Calculated properties

## perovskite GaLuO₃ (space group Pnma, No. 62)
LDA results
calculated direct band gap: 4.22 eV

## AsBr₂Cl₅ (space group P2₁, No. 4)
r2SCAN+D4 results
crystallographic density Dx: 2.58 g cm⁻³

## Be₄Ni₃Co (space group Im3̄m, No. 229)
PBE results
cell volume per atom: 8.8 Å³ per atom

## Cs2PdBiP (space group Ama2)
r2SCAN results
net magnetic moment μ: 0.00 μ_B/atom

## Bi₂AgNa₃O₆ (space group C2, No. 5)
r2SCAN results
E_form: -1.27 eV per atom

## MoTaO₄ (space group P1̄, No. 2)
r2SCANh results
calculated energy gap: 2.36 eV

## Sr₃AsN (space group Pnma, No. 62)
r2SCAN results
crystallographic density Dx: 4.43 g cm⁻³
formation energy with respect to competing phases: -86 meV per atom
atomisation energy per atom: 3.71 eV per atom

## SnAu₂BaSe₄ (space group I222, No. 23)
HSE06 results
calculated direct band gap: 1.46 eV

## spinel calcium ferrite
r2SCAN+U+rVV10 results
cell volume per atom: 12.1 Å³ per atom

## KTlTi2S4 (space group R-3m)
r2SCAN results
cell volume per atom: 21.2 Å³ per atom

## KTaO3 (space group Fd-3m)
PBE results
E_form: -2.63 eV per atom
lab value: KTaO3 (perovskite, Pm-3m): formation enthalpy = -1408 kJ/mol (powder, calorimetry)

## hexagonal HgO (space group P3121)
r2SCAN+rVV10 results
E_form: -0.45 eV per atom
lab value: formation enthalpy = -90.18 kJ/mol (trigonal, 298.15 K)

## vacancy-ordered double perovskite rubidium hexachloropalladate
r2SCAN+rVV10 results
net magnetic moment μ: 0.00 μ_B/atom

## RbSbO2 (space group C2/c)
HSE06 results
calculated energy gap: 3.22 eV

## Mg2HgAs2 (space group P3m1)
HSE06 results
calculated direct band gap: 0.43 eV

## Co₃CuY₄O₁₂ (space group P1̄, No. 2)
r2SCAN+U results
calculated energy gap: 1.07 eV

## Cs2AuBr (space group P4/mmm)
G0W0 with spin-orbit coupling results
calculated energy gap: 4.03 eV

## Be₁₁C₄N₂ (space group R3̄m, No. 166)
r2SCAN results
cell volume per atom: 7.1 Å³ per atom

## IrC₂O₂Cl₃ (space group C2/m, No. 12)
r2SCAN+D4 results
net magnetic moment μ: 0.00 μ_B/atom

## NbYSrBaO₆ (space group F4̄3m, No. 216)
r2SCAN results
cell volume per atom: 14.8 Å³ per atom

## Mo₃Sc₂Si₄ (space group Pnma, No. 62)
r2SCAN results
cell volume per atom: 15.5 Å³ per atom

## U₂Co₄O₉ (space group P3c1, No. 158)
r2SCAN+U results
E_form: -2.33 eV per atom

## AlGaCu₂S₄ (space group Pmn2₁, No. 31)
r2SCAN results
cell volume per atom: 18.5 Å³ per atom

## Pt₆MnCr (space group Fm3̄m, No. 225)
PBE results
cell volume per atom: 15.1 Å³ per atom

## La₂GeAs (space group Cmcm, No. 63)
r2SCAN+rVV10 results
E_form: -1.38 eV per atom

## VMn2H2 (space group P-3m1)
PBEsol results
crystallographic density Dx: 7.08 g cm⁻³
density of states at the Fermi energy: 0.54 per eV per atom

## BaSc2F8 (space group Fm-3m)
LDA results
crystallographic density Dx: 2.27 g cm⁻³

## rubidium nickel chloride (space group P6₃/mmc, No. 194)
PBE results
highest magnetic moment on any atom: 1.46 Bohr magnetons
μ_0M_s: 0.00 T
min(E_non-FM) − EFM: -8 meV per magnetic atom
lab value: ordered moment = 1.3 μB (for Ni, extrapolated to 0 K, neutron diffraction)

## WTaCr₂O₈ (space group P2, No. 3)
r2SCAN results
crystallographic density Dx: 7.76 g cm⁻³
atomisation energy per atom: 6.35 eV per atom
density of states at the Fermi energy: 0.19 per eV per atom

## double perovskite InCs₂SbCl₆
HSEsol results
E_form: -1.43 eV per atom

## layered MoLiO₂ (space group R3̄m, No. 166)
r2SCAN results
cell volume per atom: 8.9 Å³ per atom

## BeNiMo (space group Cmcm, No. 63)
r2SCAN results
crystallographic density Dx: 8.16 g cm⁻³
formation energy with respect to competing phases: 91 meV per atom
atomisation energy per atom: 4.91 eV per atom
density of states at the Fermi energy: 1.00 per eV per atom